crystal  symmetry  case  functional  remark  result  experiment
CdMn3Ru4O12  Im-3, No. 204  -  PBE+U  -  magnetization M 0.35 Bohr magnetons per atom  -
TaNbN  P4/nmm, No. 129  -  PBE  -  enthalpy of formation -0.70 eV atom⁻¹  -
Hf3Ti2N5  R-3m, No. 166  +2% uniaxial strain along [0001]  PBEsol  -  cell volume per atom 10.7 Å³/atom  -
K5Cl4Br  R-3m, No. 166  -  PBE  -  cell volume per atom 33.8 Å³/atom  -
Al3NPAs  P3m1  -1.5% uniaxial strain along [0001]  PBE+D3  -  cell volume per atom 17.6 Å³/atom  -
MoReTe4  P-6m2, No. 187  -  LDA  -  electronic density of states near the Fermi level (within about 0.2 eV) 0.680 states/eV per atom; largest local magnetic moment (spin contribution) 0.075 Bohr magnetons; electron spin polarization in an energy window around EF 3.68 %  -
TiVZrS6  -  sheet  PBE  -  electron work function 5.71 eV  -
GaBNP  P-6m2, No. 187  -  HSE06@PBE  doubtful: the step to a band edge, which was taken from another method's bands, may not hold here  computed direct gap Eg,dir 1.890 eV  -
PtCo3GeSi3  Pm, No. 6  -  MACE-MPA-0 (machine-learned potential)  -  enthalpy of formation -0.50 eV atom⁻¹  -
body-centered tetragonal ZnO  -  -  PET-OMAD-S (machine-learned potential)  -  cell volume per atom 12.3 Å³/atom  ZnO (P63mc): volume 11.80 Å³/atom (diffraction)
WSeTe  P-6m2, No. 187  -1.5% biaxial strain in the (0001) plane  r²SCAN+D3(BJ)  without LO-TO splitting  highest Γ-point phonon frequency 303 cm^-1  -
PbGe3Te4  Cm, No. 8  -  HSE06@PBE  -  computed electronic band gap 0.90 eV  -
InTe  -  sheet  PBEsol  -  ionization potential 5.04 eV  -
luzonite-type In3GaAs4  P-43m, No. 215  -  PBEsol  -  unit cell dimension a 5.983 Å; theoretical density 5.535 g/cm³; average nearest-neighbor distance ⟨dNN⟩ 2.539 Å; smallest first-neighbour distance of gallium 2.485 Å; longest center-to-vertex distance in the Ga coordination polyhedron 2.485 Å  -
Sr2ZrRuO6  I4/m, No. 87  +3.6% biaxial strain in the (001) plane  MACE-MPA-0 (machine-learned potential)  -  E_strained − E_unstrained 27.08 meV atom⁻¹; average in-plane stress (σxx + σyy)/2 (tensile > 0) 8.636 GPa  -
Sn2SiC  P-6m2, No. 187  -  rev-vdW-DF2  -  enthalpy of formation 1.36 eV atom⁻¹  -
AgCuAl  Imm2, No. 44  +2% uniaxial strain along [001]  PBE  -  longest center-to-vertex distance in the Cu coordination polyhedron 3.258 Å; mean transverse strain ε_trans -0.806 %  -
ZrSnS2Se2  -  sheet  r2SCAN  -  unit cell dimension a 3.743 Å; b-axis length 6.571 Å; average nearest-neighbor distance ⟨dNN⟩ 2.602 Å; vertical distance between the top and bottom atoms 3.197 Å  -
InAlS3  R-3c, No. 167  -  PBEsol  -  average electron effective mass 0.12 m₀  -
W3MoS8  P-6m2, No. 187  -  GFN1-xTB (tight binding)  doubtful: it relaxed to a cell whose proportions differ from the given one's by over 8%  cell volume per atom 17.1 Å³/atom  -
InGaSb2  P3m1, No. 156  -1% uniaxial strain along [11-20]  PBEsol  without LO-TO splitting  highest Γ-point phonon frequency 206 cm^-1  -
WSTe  P-6m2, No. 187  -  LDA  doubtful: it includes the strain energy of another functional's geometry  enthalpy of formation -0.50 eV atom⁻¹  -
β-Si3N4  -  -1% uniaxial strain along [0001]  SevenNet-l3i5 (machine-learned potential)  -  E_strained − E_unstrained 1.557 meV atom⁻¹; axial stress under uniaxial loading (tensile positive) -4.734 GPa  -
SiO2  P6222, No. 180  at 2 GPa  PBE  -  computed direct gap Eg,dir 5.706 eV  SiO2 (P42/mnm) at ambient pressure: optical gap 8.75 eV (single crystal, 290 K, optical absorption threshold)